Calculated properties

compound & space group & case & functional & remark & calculated band gap [eV] & measured \\
\hline
ordered Ge$_{0.5}$Si$_{0.5}$S$_2$ & #82 & uniaxially strained by +1.5% along [001] & PBE0@PBE & - & 4.1 & - \\
HfZrWC & P-6m2 & -1% uniaxial strain along [0001] & RPBE & - & 0.0 & - \\
MgNb$_2$O$_6$ & #13 & - & HSE06@PBE & - & 2.6 & MgNb2O6 (Pbcn): optical gap = 4.2 eV (single crystal, 15 K, optical absorption edge) \\
Cu$_2$PbO$_2$ & #15 & (010) biaxial strain, ε$_∥$ = -2.25%, ε$_⊥$ = 0 & GGA-PBE & - & 0.5 & unstrained Cu2PbO2 (C2/c): band gap = 1.7 eV (powder, optical measurement) \\
GeSn$_2$N$_4$ & #11 & shear strain of +3.6% between the [100] and [010] directions & r2SCANh & - & 1.7 & - \\
Rb2S & P63/mmc & on the lattice of K2S & GW (G0W0 from LDA) & - & 4.5 & - \\
Ti2Ni2GeSi & P21/m & -1% biaxial strain in the (010) plane & GGA-PBEsol & - & 0.0 & - \\
rock-salt YN & - & - & DFT-LDA & doubtful: the gap is so narrow that the bands may be crossed or inverted & 0.0 & band gap = 1.5 eV \\